Calculated properties

BeFeO4 (space group I-4) by PBE → E_f -1.4 eV per atom
Li2(OH)I (space group Pnma) by r²SCAN+rVV10 → average volume per atom 19 Å³ per atom [measured: volume 19.12 Å³/atom (diffraction)]
Rb3VO(CO3)(O2)2 (space group Cm, monoclinic) by r²SCAN+rVV10 → ρ 3.56 g/cc, energy above the lowest-energy combination of other phases 47 meV/atom, atomization energy per atom 4.76 eV per atom
AgBiSn2Se4 (space group Cm, monoclinic) by HSEsol → average volume per atom 25 Å³ per atom
Hf2SbS5I (space group C2/m, monoclinic) by r²SCAN+rVV10 → average volume per atom 26 Å³ per atom
Rb2K2Al3F13 (space group P2/m, monoclinic) by r²SCAN+rVV10 → net magnetization 0.0 μB per atom
La3Ag3Sb4 (space group I-43d, cubic) by r²SCAN+rVV10 → E_f -0.9 eV per atom
D03 FeCo3, double counting: fixed, kelvin: 600 by PBEsol+DMFT at 600 K with a fixed double counting → magnetic-ion contribution to the states at the poorer edge of the DMFT gap (0 if there is no gap or a wide band sets it) 0.0 %
Na2Pt3S4 (space group Fmmm, orthorhombic) by r²SCAN → net magnetization 0.0 μB per atom
MgCdS2 (space group P3m1) by r²SCAN+rVV10 → average volume per atom 24 Å³ per atom
KMn2SbTe (space group I4mm) by r²SCAN → average volume per atom 29 Å³ per atom
Ni2Ga (space group Pnma, orthorhombic), ISPIN = 1 by PBE → average volume per atom 12 Å³ per atom
Rb3Bi2Br9 (space group P1, triclinic) by HSE06 → calculated smallest valence-to-conduction band separation at the same k-point 4.13 eV [measured: Rb3Bi2Br9 (orthorhombic, Pnma): band gap 2.62 eV]
LiCrTe2 (space group P-3m1, trigonal) by r²SCAN+rVV10 → net magnetization 0.0 μB per atom
NaLaZn2Sn2 (space group P63/mmc, hexagonal), ISPIN = 1 by r²SCAN → ρ 6.14 g/cc, atomization energy per atom 2.86 eV per atom, total DOS at the Fermi energy 0.28 per eV per atom
rhombohedral germanium telluride by r²SCAN+rVV10 → net magnetization 0.0 μB per atom